| crystal | space group | case | functional | remark | result | measured |
|---|---|---|---|---|---|---|
| pekovite (SrSi2B2O8) | - | - | r²SCAN | - | volume per atom 11.1 Å³/atom | volume 11.08 Å³/atom (diffraction) |
| CuAl0.125Ga0.875Te2 | I-42d, #122 | random alloy | HSE06 | - | energy gap to the conduction band edge at the zone-boundary point k = (0.5, 0.5, 0) 1.59 eV; energy of the lowest conduction band near the k-point (0.06, 0, 1) above the valence-band top 1.78 eV | - |
| tetragonal AgCu2SbS4 | I-42m, #121 | S_i center, under the most favorable growth conditions for the defect | r2SCAN with HSE06 band edges | further charges may be stable | formation energy for EF in the middle of the band gap 1.57 eV | - |
| α-Sb2Te3 | - | I_Te center, Wyckoff position 6c at (0, 0, 0.21) | r2SCAN+rVV10 with HSE06 band edges | - | trap level Et − Ev (+/0) 0.43 eV; trap depth Ec − Et (+/0) 0.00 eV | - |
| Sr2FeReO6 | I4/m | - | r²SCAN | - | nearest-neighbour Re–O distance 1.94 Å; nearest-neighbour Fe–O distance 2.02 Å; nearest-neighbour Sr–O distance 2.63 Å | - |
| chekhovichite (Bi2Te2O5(TeO3)2) | - | O_i center, under the most favorable growth conditions for the defect | r2SCAN with HSE06 band edges | further charges may be stable | defect formation energy at the valence band maximum (q = 0) 1.60 eV; defect formation energy at the valence band maximum (q = -1) 3.67 eV; defect formation energy at the valence band maximum (q = -2) 5.03 eV | - |
| (10-11) rhombohedral PuS surface | R-3m, #166 | top layer a half-occupied layer of Pu, then S | r²SCAN | - | m_loc of the uppermost Pu sites 5.08 Bohr magnetons | - |
| tetragonal In2MoO6 | P42/mnm, #136 | Mo_In center | r2SCAN with HSE06 band edges | further charges may be stable; Its formation energy is below zero at every Fermi level, so either the crystal takes up this defect in bulk, or a competing phase that would limit it isn't listed | free-to-bound emission linewidth at room temperature (hole capture in charge state +2) 0.56 eV | - |
| monoclinic ZrO2 | - | diffusion of the N_O-V_O complex, charge state +1 | HSE06 | this method missed its lab check | activation energy for migration in the (1 0 0) plane 2.21 eV | - |
| rhombohedral Ba2CaC6O6N6 | R-3, #148 | Si_N center | HSE06 | - | trap level Et − Ev (3+/2+) 0.81 eV; trap depth Ec − Et (3+/2+) 5.22 eV; trap level Et − Ev (2+/+) 2.11 eV; trap depth Ec − Et (2+/+) 3.92 eV; trap level Et − Ev (+/0) 3.26 eV; trap depth Ec − Et (+/0) 2.77 eV | - |
| Ca5Mg4Rh4 | I4/m | (110) surface, ending in Ca over Rh | r²SCAN | - | E_vac − EF 2.67 eV | - |
| (101) tetragonal Ag2HgGeS4 surface | I-42m, #121 | top layer a half-occupied layer of Hg, then S, from the bulk band edges | HSE06 | - | valence band maximum below the vacuum level 6.10 eV | - |